Simulation summary

According to r²SCAN, orthorhombic Sc2Fe3Ga4 (space group Fmmm) has a volume of 15.4 Å³ per atom.

At the r²SCAN level, orthorhombic Pd6Cu5Bi (space group Cmmm) shows a volume of 14.3 Å³ per atom.

At the r²SCAN level, tetragonal LaIrAl6 (space group P4/mmm) shows a volume of 19.4 Å³ per atom.

At the r²SCAN+rVV10 level, monoclinic Na2MnScTe4 (space group P2/m) shows a volume of 27.6 Å³ per atom.

According to r²SCAN, triclinic Na2PbP2O7 (space group P-1) has a volume of 13.2 Å³ per atom. As measured, Na2PbP2O7 (P-1) has a volume of 13.46 Å³/atom (diffraction).

According to r²SCAN+rVV10, KBaInAs2 (space group C2/m) has a volume of 33.5 Å³ per atom.

At the r²SCAN+rVV10 level, triclinic C12H16N2O4 (space group P-1) shows a volume of 8.5 Å³ per atom.

At the r²SCAN level, orthorhombic CeNi2Al5 (space group Immm) shows a volume of 16.6 Å³ per atom. When it is measured, the volume is 16.70 Å³/atom (diffraction).

According to r²SCAN, orthorhombic KAsO3 (space group P212121) has a volume of 17.6 Å³ per atom. As measured, KAsO3 (P21/c) has a volume of 17.39 Å³/atom (300 K, diffraction).

At the r²SCAN level, orthorhombic Nd2Co2Al (space group Immm) shows a volume of 20.5 Å³ per atom.

At the r²SCAN+rVV10 level, monoclinic K2ZrSe2S (space group C2/c) shows a volume of 30.7 Å³ per atom.

At the r²SCAN level, tetragonal Sc2Pd9Zn (space group P4/mmm) shows a volume of 15.3 Å³ per atom.

At the r²SCAN+rVV10 level, BaYAuTe3 (space group P21/m) shows a volume of 32.7 Å³ per atom.

At the r²SCAN level, tetragonal TaNbVRh (space group P4mm) shows a volume of 15.7 Å³ per atom.

At the r²SCAN level, orthorhombic SrCuSbS3 (space group Pbam) shows a volume of 23.5 Å³ per atom.

According to r²SCAN, monoclinic Li3CeU2S6 (space group C2/m) has a volume of 21.8 Å³ per atom.

At the r²SCAN+U+rVV10 level, triclinic CsNa2TiCl6 (space group P1) shows a volume of 26.9 Å³ per atom.

At the r²SCAN level, monoclinic Pd3Pt2Ga2 (space group C2/m) shows a volume of 14.9 Å³ per atom.

At the r²SCAN level, tetragonal ThZn4Ga3 (space group P4/mmm) shows a volume of 18.0 Å³ per atom.

According to r²SCAN+rVV10, tetragonal BaMgBiSb (space group I4/mmm) has a volume of 33.1 Å³ per atom.

At the r²SCAN level, hexagonal Eu7Cl2F12 (space group P-6) shows a volume of 16.0 Å³ per atom.

At the r²SCAN level, Ca2Mg5Ag3 (space group Cmc21) shows a volume of 23.4 Å³ per atom.

According to r²SCAN+U, monoclinic CaCuGeO4·H2O (space group P21/c) has a volume of 11.1 Å³ per atom.

At the r²SCAN level, cubic Y2IrAg (space group Fm-3m) shows a volume of 21.5 Å³ per atom.

At the r²SCAN level, monoclinic CuAu3Al (space group C2/m) shows a volume of 16.1 Å³ per atom.

At the r²SCAN+U level, triclinic Rb2CuPu3O12 (space group P-1) shows a volume of 17.2 Å³ per atom.

According to r²SCAN, triclinic AgTi4(PO4)6 (space group P-1) has a volume of 12.8 Å³ per atom.

According to r²SCAN, orthorhombic Ti2VAl2 (space group Amm2) has a volume of 15.6 Å³ per atom.

At the r²SCAN level, cubic Pd3TlH (space group Pm-3m) shows a volume of 13.7 Å³ per atom.

At the r²SCAN+rVV10 level, monoclinic K2MnHf2Se6 (space group C2/m) shows a volume of 27.1 Å³ per atom.

According to r²SCAN, monoclinic Tb5O4(SeO3)2Cl3 (space group C2/m) has a volume of 16.3 Å³ per atom.

At the r²SCAN+rVV10 level, tetragonal Ba5SiAt4 (space group I4/m) shows a volume of 44.5 Å³ per atom.